Calculated properties

Within DFT-PBEsol, ordered CuIn0.5Ga0.5S2 (space group I-4, No. 82) ([110] axis strained uniaxially by +1.5%) (remark: without LO-TO splitting) is found to have a highest optical phonon frequency at Γ of 336 cm-1.
Within SevenNet-0 (machine-learned potential), AlHgTeI (space group P3m1, No. 156) (remark: doubtful: it relaxed to a cell whose proportions differ from the given one's by over 8%; without LO-TO splitting) is found to have a highest optical phonon frequency at Γ of 405 cm-1.
Zn2F3I (space group Cm, No. 8) was studied in HSE06+D3 (remark: without LO-TO splitting), where its highest optical phonon frequency at Γ equals 482 cm-1.
Within rVV10, SnZrSSe3 (space group P3m1, No. 156) (remark: without LO-TO splitting) is found to have a highest optical phonon frequency at Γ of 285 cm-1.
Bi2In4Ca (space group C2/m, No. 12) was studied in hybrid DFT (HSE06) (remark: without LO-TO splitting), where its highest optical phonon frequency at Γ equals 151 cm-1.
FeSi (space group Pm-3m) (+1% biaxial strain in the (001) plane) was studied in hybrid DFT (HSE06) (remark: without LO-TO splitting), where its highest optical phonon frequency at Γ equals 313 cm-1. As measured, unstrained FeSi (cubic B20, P213) has a highest zone-centre phonon of 436 cm⁻¹ (Raman scattering).
GaAl2As3 (space group R3, No. 146) was studied in DFT (r2SCAN) (remark: without LO-TO splitting), where its highest optical phonon frequency at Γ equals 362 cm-1.
Ir7Rh (space group Fm-3m, No. 225) was studied in DFT-PBEsol (remark: without LO-TO splitting), where its highest optical phonon frequency at Γ equals 222 cm-1.
Within DFT-PBEsol, ZnRu2V (space group P4/mmm, No. 123) (under an applied pressure of 4 GPa) (remark: without LO-TO splitting) is found to have a highest optical phonon frequency at Γ of 263 cm-1.
InAuPd2 (space group P4/mmm, No. 123) was studied in DFT-PBEsol (remark: without LO-TO splitting), where its highest optical phonon frequency at Γ equals 187 cm-1.
Within DFT-PBEsol, Cu3Au-type PbPt3 (remark: without LO-TO splitting) is found to have a highest optical phonon frequency at Γ of 157 cm-1.
Within BEEF-vdW, MgBa2O3 (space group Immm, No. 71) (remark: without LO-TO splitting) is found to have a highest optical phonon frequency at Γ of 403 cm-1.